Simulation summary

rutile TiO₂ (P4₂/mnm, no. 136), (110) surface plane, 12.9 Å thick film by DFT-PBE -> ionization energy 7.46 eV; vs lab value: ionisation energy 8.2 eV ((110) face)
TiVO4 (Cmmm), (100) surface, 12.8 Å film by DFT (LDA) -> mean distance to the nearest neighbour 1.819 Å, distance between the film's outermost nuclei 12.39 Å, shortest distance between two atoms 1.722 Å